compound, symmetry, system, method, volume [Å³/atom], expt.
Heusler LiAg₂In, -, -, rVV10, 18.6, volume 17.72 Å³/atom (diffraction)
orthorhombic Sb₂Se₃, -, -, r2SCAN+D3(BJ), 27.6, volume 27.09 Å³/atom (diffraction)
InGaPAs, R3m, -, GFN1-xTB (tight binding), 24.4, -
ordered PbGe₀.₅Si₂.₅, Cm, -3% uniaxial strain along [010], PET-OMAD-S (machine-learned potential), 24.2, -
Mg₂Ag₃In₃, P6̄m2, +2.4% biaxial strain in the (0001) plane, PET-OMat-S (machine-learned potential), 21.6, -
Cu₂CdTiS₄, I4̄2m, -, DFT-PBEsol, 19.5, -
tetragonal SnO, -, +1.6% uniaxial strain along [001], PBE+D3(BJ), 17.7, unstrained SnO (P4/nmm): volume 17.46 Å³/atom (diffraction)
Ni₅Au₈Ag₂, Pnnm, -, DFT-PBE, 15.5, -
ordered Sn₀.₁₂₅Si₀.₃₇₅Ge₀.₅, Cm, +1.5% biaxial strain in the (100) plane, DFT-r2SCAN, 23.7, -
ordered W₀.₅Mo₀.₅, Cmmm, +1.5% biaxial strain in the (010) plane, EAM (force field), 16.1, -
CuGaO₂, P4mm, -, PBE+D3(BJ), 12.3, CuGaO2 (R-3m): volume 11.32 Å³/atom (diffraction)
NbMoCSi, R3m, -, PET-MAD-S 1.6 (machine-learned potential), 13.5, -
CuNi, P4/mmm, -, WC, 10.8, -
zinc-blende InAs, F-43m, -2% uniaxial strain along [001], GFN1-xTB (tight binding), 28.1, unstrained InAs (F-43m): volume 27.79 Å³/atom (diffraction)
ZrSiC₂, P6₃mc, -, MACE-MPA-0 (machine-learned potential), 13.3, -
Ge₄SiC₃, P3m1, -, GFN1-xTB (tight binding), 16.2, -
ordered W₀.₅Mo₀.₅C, Pmm2, +0.8% uniaxial strain along [010], DFT-r2SCAN, 10.5, -
BaZrPb2O7, Imma, -, DFT-PBE, 15.3, -
ordered Hf₀.₅Zr₀.₅Si₂, Amm2, -, DFT-PBE, 16.6, -
ceria (CeO₂), Fm3̄m, +4.5% uniaxial strain along [111], DFT-r2SCAN, 13.6, unstrained CeO2 (Fm-3m): volume 13.20 Å³/atom (diffraction)
Ga₆Se₇, P2₁/m, +1% biaxial strain in the (001) plane, DFT-PBEsol, 21.3, -
La₂FeAlO₆, P4/mmm, -, SevenNet-0 (machine-learned potential), 11.7, -
ScIn2GaN4, Cm, -1% biaxial strain in the (001) plane, DFT-PBEsol, 13.9, -
Ta5Nb3C8, R-3m, -, DFT-r2SCAN, 11.2, -